Computed values

PBE run on tetragonal Cl4K2Mg (space group No. 139) finished: formation energy = -1.97 eV per atom
LDA run on tetragonal AlRu2Ta3 (space group No. 123) (remark: doubtful: it includes the strain energy of another functional's geometry) finished: formation energy = -0.22 eV per atom
PET-OMAD-S (machine-learned potential) run on rhombohedral CdMgSSe (space group No. 160) finished: formation energy = -0.94 eV per atom
PBEsol+SOC run on wurtzite lithium iodide (remark: doubtful: it includes the strain energy of another functional's geometry) finished: formation energy = -1.35 eV per atom [experiment: LiI (cubic, Fm-3m): formation enthalpy = -271 kJ/mol]
PBEsol run on rhombohedral C2MoTiW (space group No. 160) finished: formation energy = -0.28 eV per atom
PBEsol run on rhombohedral ordered Sc0.5In0.5N (space group No. 160) finished: formation energy = -0.88 eV per atom
PBE+D3(BJ) run on cubic perovskite CsCdBr3 (space group Pm-3m) finished: formation energy = -1.46 eV per atom [experiment: CsCdBr3 (P63/mmc): formation enthalpy = -743 kJ/mol (powder, 298.1 K, solution calorimetry)]
SevenNet-0 (machine-learned potential) run on rhombohedral CHf2N (space group No. 160) finished: formation energy = -1.09 eV per atom
PBEsol run on trigonal CaMg2P2 (space group No. 164) finished: formation energy = -0.97 eV per atom
PBEsol run on tetragonal C3HfTa2 (space group No. 139) finished: formation energy = -0.80 eV per atom
PET-OMAD-S (machine-learned potential) run on cubic AlAu2Sc (space group No. 225) finished: formation energy = -0.73 eV per atom
LDA run on tetragonal ordered InP0.75As0.25 (space group No. 115) (remark: doubtful: it includes the strain energy of another functional's geometry) finished: formation energy = -0.20 eV per atom
revPBE run on tetragonal RbS2 (space group No. 139) (remark: doubtful: it includes the strain energy of another functional's geometry) finished: formation energy = -0.42 eV per atom
revPBE run on tetragonal Ru3Ti (space group No. 139) (remark: doubtful: it includes the strain energy of another functional's geometry) finished: formation energy = -0.14 eV per atom
r²SCAN run on trigonal IrRu (space group No. 164) (remark: doubtful: it includes the strain energy of another functional's geometry) finished: formation energy = -0.02 eV per atom
r²SCAN run on Ag2PtCl6 (space group Fm-3m) finished: formation energy = -0.49 eV per atom
PBE run on rhombohedral indium oxyfluoride (InOF) (space group No. 166) finished: formation energy = -1.90 eV per atom
PET-OMAD-S (machine-learned potential) run on tetragonal NRuW (space group No. 129) finished: formation energy = -0.19 eV per atom
PBE run on tetragonal Pb2S3Sn (space group No. 139) (remark: doubtful: it includes the strain energy of another functional's geometry) finished: formation energy = -0.50 eV per atom
r²SCAN run on hexagonal HfN2W (space group No. 187) finished: formation energy = -1.01 eV per atom
PBE run on LaPd2Ge2 (space group I4/mmm) (remark: doubtful: it includes the strain energy of another functional's geometry) finished: formation energy = -0.82 eV per atom
PET-OMAD-S (machine-learned potential) run on tetragonal Al2NbRu3 (space group No. 123) finished: formation energy = -0.60 eV per atom
PET-MAD-S 1.6 (machine-learned potential) run on delta-titanium nitride finished: formation energy = -1.99 eV per atom [experiment: formation enthalpy = -337.9 kJ/mol (B1, 298.15 K)]
RPBE run on NbTa2C3 (space group I4/mmm) finished: formation energy = -0.65 eV per atom
PBEsol run on cubic zinc selenide (ZnSe) (space group No. 225) finished: formation energy = -0.41 eV per atom [experiment: ZnSe (F-43m): formation enthalpy = -163 kJ/mol (298 K)]
PBEsol run on LaNi2Si2 (space group I4/mmm) finished: formation energy = -0.82 eV per atom
r²SCAN run on cubic AgMo3 (space group No. 223) finished: formation energy = 0.43 eV per atom
RPBE run on rhombohedral GeMoTi (space group No. 160) finished: formation energy = 0.07 eV per atom
r²SCAN run on trigonal CdS2TeZn2 (space group No. 156) (remark: doubtful: it includes the strain energy of another functional's geometry) finished: formation energy = -0.74 eV per atom
MACE-MPA-0 (machine-learned potential) run on orthorhombic AlGa2N4Sc (space group No. 65) finished: formation energy = -0.78 eV per atom
r²SCAN run on hexagonal N2TaW (space group No. 187) finished: formation energy = -0.71 eV per atom
PBE run on tetragonal HfN4Ti2Zr (space group No. 123) (remark: doubtful: it includes the strain energy of another functional's geometry) finished: formation energy = -1.68 eV per atom